Within DFT-PBE, NaAgCl2 (P-3m1) (-0.75% biaxial strain in the (0001) plane) is found to have a mean electron effective mass of 0.40 electron masses.
Within DFT-PBEsol, Cd<sub>3</sub>In<sub>2</sub>GeO<sub>8</sub> (Cm) (remark: doubtful: the gap is so narrow that the bands may be inverted) is found to have a hole mass (harmonic mean over directions) of 4.073 m_e.
CsAu3NI (P3m1) was studied in PET-OMAD-S (machine-learned potential), where its volume equals 32 Å³ per atom.
cubic perovskite potassium metaniobate was studied in SevenNet-0+D3(BJ) (machine-learned potential), where its volume equals 13 Å³ per atom. When KNbO3 (P4mm) is measured, the volume is 12.98 Å³/atom (diffraction).
Within PBE0, InTe (indium(II) telluride) (P-6m2) (-0.75% (0001) biaxial strain) is found to have a calculated smallest direct gap of 1.616 eV. When unstrained InTe (tetragonal TlSe-type, I4/mcm) is measured, the band gap is 0.4 eV (77 K, scanning tunnelling spectroscopy).
Within DFT-PBE, μ-Nb6Fe7 (R-3m) (+2% biaxial strain in the (0001) plane) is found to have a strain normal to the (0001) plane of -1.608 %.
the vanadium tin selenide VSnSe<sub>4</sub> (P-3m1) (under uniaxial strain of -1.5% in the [11-20] direction) was studied in PBE+D3(BJ), where its density of states within about 0.2 eV of the Fermi level equals 0.413 states/eV per atom, its spin polarisation near the Fermi level equals 67.71 %, its largest spin moment on one atom equals 1.227 μB, its energy relative to the unstrained cell equals 1.249 meV/atom and its uniaxial stress, positive in tension equals -1.309 GPa.
CuCo<sub>3</sub> intermetallic (P-6m2) (applied [1-100]–[0001] shear of +2.25%) was studied in DFT-PBE (remark: doubtful), where its shear stress equals 1.504 GPa.